formula	symmetry	system	functional	remark	result	experiment
TiSnBa2O6	P4mm	-	GW (G0W0 from PBE)	-	computed minimum vertical band gap 4.655 eV	-
beta-In2Se3	R-3m	-	LDA	-	atomic volume 24 Å^3/atom	volume = 27.85 Å³/atom (diffraction)
NiIr2CoSi4	Pm	8 GPa	MACE-MPA-0 (machine-learned potential)	-	atomic volume 13 Å^3/atom	-
SnLi4H4	I4/m	-	PBEsol	-	density of states within about 0.2 eV of the Fermi energy 0.158 states/eV per atom	-
cubic TiPbO3	-	-	PBEsol	without LO-TO splitting	highest-frequency Γ mode without LO–TO splitting 485 cm-1	TiPbO3 (tetragonal perovskite, P4mm): highest zone-centre phonon = 626.8 cm⁻¹ (ceramic, 300 K, unpolarised Raman)
VTaS5	I4mm	4.5 GPa	r²SCAN	-	density of states within about 0.2 eV of the Fermi energy 0.483 states/eV per atom	-
zinc-blende ZnS	-	+3% [110]/[001] shear strain	WC	without LO-TO splitting	highest-frequency Γ mode without LO–TO splitting 292 cm-1	unstrained ZnS (F-43m): highest zone-centre phonon = 276.9 cm⁻¹ (inelastic neutron scattering at room temperature)
SrCaH4	Pmn21	-	r²SCAN	doubtful	directionally averaged hole effective mass (harmonic mean) 2.387 m0	-
ScSb3Se3Te3	R3m	-	PET-OMat-S (machine-learned potential)	doubtful: it includes the strain energy of another functional's geometry	formation energy per atom -0.4 eV/atom	-
TiSnPb2O6	Amm2	-	PBE	-	ρ 8.139 g/cm^3; average nearest-neighbor distance 2.039 Å; cell parameter a 7.993 Å; length of lattice vector b 5.805 Å; c 5.953 Å; mean bond length between the Sn site and its 6 nearest neighbours 2.086 Å	-
HfTiCN	R3m	-	LAK	-	density of states within about 0.2 eV of the Fermi energy 0.276 states/eV per atom; average vF 7.091 10⁵ m/s	-
Au4NCl	I-4m2	8 GPa	r²SCAN	-	dilatation ΔV/V -6.629 %	-